r2SCAN run on Gd-Mg-Tl compound Gd2Mg3Tl3 (Fmmm, no. 69) finished: net magnetization = 0.0 Bohr magnetons per atom
r²SCAN+U+rVV10 run on cesium silver molybdenum chloride (Cs2AgMoCl6) (R3, no. 146) (remark: the magnetic order is undecided) finished: net magnetization = 0.1 Bohr magnetons per atom
r2SCAN run on calcium metaborate-I finished: calculated band gap E_g = 6.0 eV
r2SCAN run on hafnium palladium antimonide (Hf6PdSb) (Pm-3, no. 200) finished: average volume per atom = 21 A^3/atom
PBEsol run on As5 Li1 O12 (P21/m, no. 11) finished: net magnetization = 0.0 Bohr magnetons per atom
r2SCAN run on titanium tin boride (Ti3SnB4) (P-6m2, no. 187) finished: average volume per atom = 11 A^3/atom
r2SCAN run on potassium lithium aluminum oxide (K4LiAlO4) (I222, no. 23) finished: average volume per atom = 16 A^3/atom
PBE run on 8H-silicon carbide (P63mc, no. 186) finished: formation energy from the elements = -0.2 eV/atom; vs experiment: SiC (phase not stated): formation enthalpy -65.3 kJ/mol, or -0.338 eV/atom (298 K, marked uncertain)
HSE06 run on Hg2CdO2(SO4) (P-1) finished: calculated smallest valence-to-conduction band separation at the same k-point = 3.25 eV
r²SCAN+D4 run on aluminium oxide (Cmc21, no. 36) finished: calculated band gap E_g = 5.0 eV; vs experiment: Al2O3 (R-3c): band gap 8.8 eV
r2SCAN run on Ni2Ga3 (P-3m1) finished: formation energy from the elements = -0.4 eV/atom
r²SCAN+rVV10 run on rubidium copper cobalt chloride (Rb2CuCoCl6) (I4/mmm, no. 139) finished: net magnetization = 0.0 Bohr magnetons per atom
r2SCAN run on Mg4Zr5Ni6 (Amm2) finished: D_calc = 5.89 g/cc, E_hull (compound itself excluded from the hull) = 37 meV/atom, cohesive energy E_c = 4.52 eV/atom, Fermi-level density of states = 0.74 per eV per atom
DD-r²SCANH with spin-orbit coupling run on pyrite-type magnesium ditelluride finished: DD-r²SCANH E_g(min. direct) − E_g(fundamental) = 0.00 eV
r2SCAN run on hafnium vanadium nitride (HfV2N3) (P2/c, no. 13) finished: formation energy from the elements = -1.5 eV/atom
r2SCAN run on scandium chromium oxide (ScCrO4) (I41/amd, no. 141) finished: K_0 = 162 GPa
optB86b-vdW run on potassium erbium telluride (KErTe2) (R-3m, no. 166) finished: D_calc = 5.57 g/cc
r²SCAN+U run on silver uranium fluoride (AgUF6) (R-3, no. 148) finished: average volume per atom = 18 A^3/atom
r²SCAN+U run on cesium iron oxide (CsFe2O4) (Cm, no. 8) finished: net magnetization = 0.0 Bohr magnetons per atom
PBEsol+DMFT at 600 K with a fixed double counting, paramagnetic run on vanadium arsenide (V2As) (Pmmn, no. 59), double counting: fixed, kelvin: 600 finished: energy gap from paramagnetic DMFT = 0.0 eV, DFT+DMFT mass enhancement factor = 1.7, γ_DMFT per f.u. = 13.9 mJ/(mol K²), largest long-lived local moment of the paramagnet along a single axis from dynamical mean-field theory = 0.8 μ_B, maximum root-mean-square z component of the instantaneous local moment in DMFT = 2.07 μ_B
r2SCAN run on V2W3GeC4 (P-6m2), no spin finished: formation energy from the elements = -0.3 eV/atom
r²SCAN+rVV10 run on K-Pt-Be compound KPt2Be (R-3m, no. 166) finished: average volume per atom = 23 A^3/atom
HSE06 run on Sr3CaN2Cl2 (Cm) finished: formation energy from the elements = -1.5 eV/atom
r2SCAN run on Ag2Co2SnS5 (C2) finished: maximum altermagnetic spin splitting = 0.23 eV, avg. altermagnetic splitting ΔE_avg = 0.059 eV, energy of the lowest non-altermagnetic order relative to the lowest altermagnetic order = 7.1 meV per magnetic atom